- barium titanium tantalum oxide Ba2TiTaO6 (Cmmm), F atom occupying an O lattice site (next to 2 Ti), 1 in every 18 substituted: DFT (PBE) (remark: doubtful: it includes the strain energy of another functional's geometry) energy of substitution -0.11 eV
- Pb2ScTaO6 (Amm2), neutral Ta-on-Pb antisite, 30-atom cell, from the pure elements: PET-OMat-S (machine-learned potential) defect formation enthalpy ΔHf 0.98 eV
- intermetallic CaCu2ZrSn2 (R3m), (11-20) face, t_film = 6.7 Å: DFT (PBE) N(E) within ~0.2 eV of EF 0.803 states/eV per atom
- intermetallic TaNb3Ru4 (Cmmm), (010) face, t_film = 18.0 Å: DFT (PBE) N(E) within ~0.2 eV of EF 0.877 states/eV per atom
- lutetium pyrosilicate (C2/m): DFT (PBE) shortest interatomic distance 1.640 Å
- chromium silicon telluride (R-3), sheet, 1-layer slab: HSE06 hybrid DFT electron affinity 4.32 eV
- intermetallic Ag3Au2Bi (R32): PET-OMat-S (machine-learned potential) polycrystalline shear modulus in the Voigt-Reuss-Hill approximation 16.52 GPa, Hill Young's modulus EH 46.49 GPa, elastic stiffness c11 97.06 GPa, elastic stiffness c12 74.73 GPa, elastic stiffness c13 72.71 GPa, elastic stiffness c33 123.2 GPa
- Be2TeSe (P-4m2): DFT (PBEsol) mean atomic volume 19.5 Å3/atom
- WSTe (R3m), sheet, 1-layer slab: PBE+D3(BJ) (remark: doubtful) electron affinity 3.01 eV
- antimony telluride (Pnma), sheet, 1-layer slab: PBE0@PBE VBM depth below vacuum 5.38 eV
- barium lanthanum niobium oxide Ba2LaNbO6 (C2/m), (010) face, t_film = 9.2 Å: PW91 electron affinity 3.00 eV
- Ga2AlPAs2 (Imm2), (010) face, t_film = 6.0 Å: DFT (PBE) avg. NN distance rNN 2.422 Å, extent of the slab's atomic coordinates along the surface normal 4.463 Å, shortest interatomic distance 2.401 Å
- Sr2Sc2CAs2 (P-6m2), neutral Sc vacancy (3-fold site), 28-atom cell: r2SCAN meta-GGA (remark: doubtful: the cell, or its vacuum, may be too small for this result) average outward displacement of the defect's nearest neighbors 1.048 Å, max. displacement of host atoms 2.121 Å
- W2S3Te (P3m1), neutral S vacancy (site 3 of 3), 24-atom supercell, elemental reference states: PBE+D3(BJ) defect formation enthalpy ΔHf 3.86 eV
- TiSnTeSSe2, sheet: MACE-MPA-0 (machine-learned potential) mixing enthalpy ΔH_mix with respect to TiSnS2Se2 and TiSnTe2Se2 in the same 2D structure 4.868 meV/atom
- dicalcium nitride (R-3m): CHGNet 0.3.0 (machine-learned potential) (remark: doubtful: it relaxed to a cell whose proportions differ from the given one's by over 8%) mean atomic volume 26.9 Å3/atom; vs experimental value: volume = 24.02 Å³/atom (298 K, diffraction)
- cobalt nickel silicide CoNiSi4 (R-3m): DFT-LDA N(E) within ~0.4 eV of EF 0.196 states/eV per atom
- CsRbO6Cl2 (R3m), Te atom occupying a Cl lattice site (site 2 of 2), 1 in every 6 substituted: HSE06@PBE calculated largest energy gap near the Fermi level 4.331 eV, calculated highest occupied to lowest unoccupied eigenvalue gap 1.749 eV, total spin magnetic moment of the cell 1 μB, maximum spin magnetic moment on a single atom 0.144 μB
- rock-salt aluminum nitride, (110) face, t_film = 8.6 Å: HSEsol electron affinity 3.21 eV; vs experimental value: AlN (P63mc): electron affinity = 1.9 eV
- Ca2NI (R-3m), neutral I vacancy, 28-atom cell: DFT (PBEsol) total spin magnetic moment of the cell 1 μB, maximum spin magnetic moment on a single atom 0.012 μB
- zirconium tungsten oxide Zr3WO8 (P1): DFT (PBE) formation energy from the elements -2.90 eV/atom
- calcium lead fluoride Ca3PbF8 (Pm-3m), Cl atom occupying a F lattice site, 1 in every 16 substituted: MS2 (remark: doubtful: it includes the strain energy of another functional's geometry) energy of substitution 3.21 eV
- indium gallium telluride InGaTe2 (P2/m): DFT-LDA N(E) within ~0.4 eV of EF 0.427 states/eV per atom
- hafnium silicate (I41md): SevenNet-l3i5 (machine-learned potential) formation energy from the elements -2.91 eV/atom; vs experimental value: HfSiO4 (I41/amd): formation enthalpy = -2050 kJ/mol, or -3.542 eV/atom (powder, 298 K, drop solution calorimetry)
- wurtzite MgO (P63mc), (10-10) surface, 11.4 Å film: HSE06 hybrid DFT VBM depth below vacuum 6.54 eV; vs experimental value: MgO (Fm-3m): ionisation energy = 9.1 eV (UPS)
- intermetallic CdPb (P-6m2), (11-20) face, t_film = 10.2 Å: DFT (PBEsol) avg. NN distance rNN 3.030 Å, extent of the slab's atomic coordinates along the surface normal 8.518 Å, shortest interatomic distance 2.888 Å
- InGaSeTe (Cm), sheet, 3 layers: PBE+D3(BJ) calculated energy gap 0.67 eV
- hafnium niobium nitride Hf2NbN3 (Immm), (001) face, t_film = 9.5 Å: SevenNet-0 (machine-learned potential) surface energy 2.30 J/m2
- TaSi3C4 (P3m1): DFT (PBE) (remark: doubtful: it includes the strain energy of another functional's geometry) formation energy from the elements -0.07 eV/atom
- SnSi4C5 (P3m1), neutral Si vacancy (site 3 of 4), 30-site supercell: DFT (PBE) average outward displacement of the defect's nearest neighbors 0.358 Å, max. displacement of host atoms 0.414 Å
- GeSi3 (C2): DFT (PBE) d_min (non-H atoms only) 2.335 Å
- Ti3NbCN3 (R3m): DFT (PBEsol) N(E) within ~0.4 eV of EF 0.375 states/eV per atom